At the DFT (PBEsol) level, hexagonal CoNiSSe (space group P-6m2) shows a density of states N(E) averaged over approximately EF ± 0.4 eV of 0.861 states/eV per atom.
At the DFT (PBEsol) level, a 2D sheet of TiTaS2Te2 (in-plane strain: +1%, biaxial) shows a work function of 4.74 eV.
At the SCAN level, HfTiC (space group R3m) (remark: doubtful: it includes the strain energy of another functional's geometry) shows an enthalpy of formation of -0.75 eV/atom.
According to DFT (r2SCAN), monoclinic Ti3PtSi4 (space group Pm) ([001] axis strained uniaxially by -1.5%) has a maximum distance from Ti to its first-shell neighbors of 2.761 Å and a mean strain normal to the load axis of 0.479 %.
At the DFT (r2SCAN) level, cubic Cu2Mn2OF6 (space group Fd-3m) shows a magnetic moment per atom of 1.00 μ_B/atom.
According to LAK, Hf4CN3 (space group I4/mmm) (at 12 GPa) has a computed band-gap energy of 0.00 eV.
At the LAK level, tetragonal titanium orthosilicate (space group P-42_1m) shows a cell volume per atom of 9.2 Å³ per atom.
At the DFT (PBEsol) level, a 2D sheet of indium trichloride (lattice fixed to that of InBr3) shows an IP of 8.25 eV.
At the PET-OMat-S (machine-learned potential) level, YInN2 (space group P4/mmm) (-1% biaxial strain in the (001) plane) shows a cell volume per atom of 13.9 Å³ per atom.
According to SCAN, monoclinic GaAlS3 (space group Cm) (remark: doubtful) has a reciprocal of the direction-averaged inverse hole effective mass of 1.084 m₀.
At the PBE+D3(BJ) level, Ti5SSe5Te4 (space group P3m1) shows a ρ of 5.847 g/cm³, an average nearest-neighbor distance of 2.576 Å, a cell length a of 3.541 Å, a c lattice constant of 30.76 Å and a mean Ti-site bond distance (CN = 6) of 2.614 Å.
According to DFT (PBE), tetragonal TiNbO4 (space group I-4m2) (biaxially strained by +0.8% in the (001) plane) has a cell length a of 3.957 Å, a c lattice constant of 9.669 Å, a ρ of 4.493 g/cm³, an average nearest-neighbor distance of 2.017 Å, a d_min(Nb–first shell) of 2.015 Å and a maximum distance from Nb to its first-shell neighbors of 2.018 Å.
At the PET-OMat-S (machine-learned potential) level, tetragonal Ag2PdSn (space group P4/nmm) shows a c44 of 34.91 GPa.
At the GFN1-xTB (tight binding) level, B1 indium monophosphide shows a G_VRH of 50.52 GPa, a Young's modulus (Voigt–Reuss–Hill average) of 129.8 GPa, a relative energy vs. the wurtzite polymorph of -17.91 meV per atom, a polycrystalline Poisson's ratio ν (Hill average) of 0.284, a longitudinal acoustic velocity (polycrystalline average) of 5.270 km/s and a transverse sound velocity vt of the polycrystalline aggregate of 2.894 km/s. When InP (F-43m) is measured, the shear modulus is 33 GPa, the Young's modulus is 89 GPa, the Poisson's ratio is 0.36 and the transverse speed of sound is 3.1 km/s. When InP (zincblende, F-43m) is measured, the longitudinal speed of sound is 5.13 km/s (300 K).
At the GW (G₀W₀@PBE) level, tetragonal hafnium titanate (space group P-4m2) shows a computed band-gap energy of 3.89 eV. In experiments on HfTiO4 (orthorhombic, Pbcn), the optical gap is 3.42 eV (film, as deposited, indirect allowed transition, XPS Hf:Ti 0.48:0.52, optical absorption).
At the DFT (PBEsol) level, L10 FeNi (space group P4/mmm) shows a ρ of 8.850 g/cm³, an average nearest-neighbor distance of 2.467 Å, a cell length a of 2.467 Å, a c lattice constant of 3.531 Å and a mean Ni-site bond distance (CN = 12) of 2.477 Å. Experiment gives it a = 2.533, c = 3.582 Å (diffraction). Experiment gives FeNi (tetrataenite, P4/mmm) a density of 8.275 g/cm³ (calculated from cell).
At the DFT (PBEsol) level, PtNiGeSi (space group Pm) (+2% biaxial strain in the (100) plane, other dimensions held) shows a density of states N(E) averaged over approximately EF ± 0.2 eV of 0.278 states/eV per atom and a ⟨σ∥⟩ (tension positive) of 6.749 GPa.
At the AM05 level, a sheet of MgCl2 (on the lattice of MgBr2) shows an electron affinity of 2.49 eV.
At the DFT (r2SCAN) level, tetragonal SrMnAsBi (space group I4/mmm) shows a highest spin moment of any atom of 3.986 μ_B.
According to GW (G₀W₀@LDA), rhombohedral barium metatitanate (biaxially strained by +2% in the (0001) plane) has a computed band-gap energy of 4.48 eV. Experiment gives BaTiO3 (P4mm) a band gap of 3.2 eV (undoped).
At the MACE-MPA-0 (machine-learned potential) level, monoclinic La4O3S3 (space group P2/m) shows an enthalpy of formation of -2.72 eV/atom.
At the DFT (PBEsol) level, Mg2Zn2S3Se (space group P3m1) shows a reciprocal of the direction-averaged inverse hole effective mass of 0.410 m₀.
According to DFT (PBE), cubic gallium monophosphide (+2.4% equibiaxial strain in (001), other strain components zero) (remark: doubtful) has a mean high-frequency relative permittivity of 11.24 and a n_avg (long-wavelength limit, mean over directions) of 3.353. When unstrained GaP (F-43m) is measured, the refractive index is 3.3 (300 K). When unstrained GaP (zincblende, F-43m) is measured, the electronic permittivity is 9.04.
According to DFT (PBEsol), tetragonal CuNiSn (space group I4/mmm) has a cell volume per atom of 14.4 Å³ per atom.
According to DFT (PBEsol), monoclinic Fe2CoNi (space group P2/m) has a magnetic moment per atom of 1.75 μ_B/atom.
According to DFT (PBEsol), tetragonal TaZr2NbO8 (space group P-4m2) has a cell volume per atom of 10.7 Å³ per atom.
According to DFT (r2SCAN), trigonal NbRu3Al2 (space group P-3m1) has a density of states N(E) averaged over approximately EF ± 0.2 eV of 0.429 states/eV per atom.
At the DFT (PBEsol) level, rhombohedral Li2TaNbO6 (space group R3) ([11-20] axis strained uniaxially by -4.5%) shows a cell volume per atom of 10.3 Å³ per atom.
At the SevenNet-l3i5 (machine-learned potential) level, orthorhombic Pb2TiSnO6 (space group Pmm2) (biaxially strained by +0.75% in the (001) plane) shows a strain energy per atom of 0.860 meV per atom and a ⟨σ∥⟩ (tension positive) of 1.377 GPa.
According to DFT (LDA), monoclinic TaVO5 (space group Pm) (under an applied pressure of 9 GPa) (remark: doubtful) has a me* of 1.15 m₀.
At the vdW-DF-C09 level, rhombohedral PdCo3GeSi3 (space group R3) (biaxially strained by -1% in the (0001) plane) shows a density of states N(E) averaged over approximately EF ± 0.2 eV of 0.440 states/eV per atom.
At the GFN1-xTB (tight binding) level, triclinic InGa3Al2P2As4 (space group P1) shows a cell volume per atom of 23.0 Å³ per atom.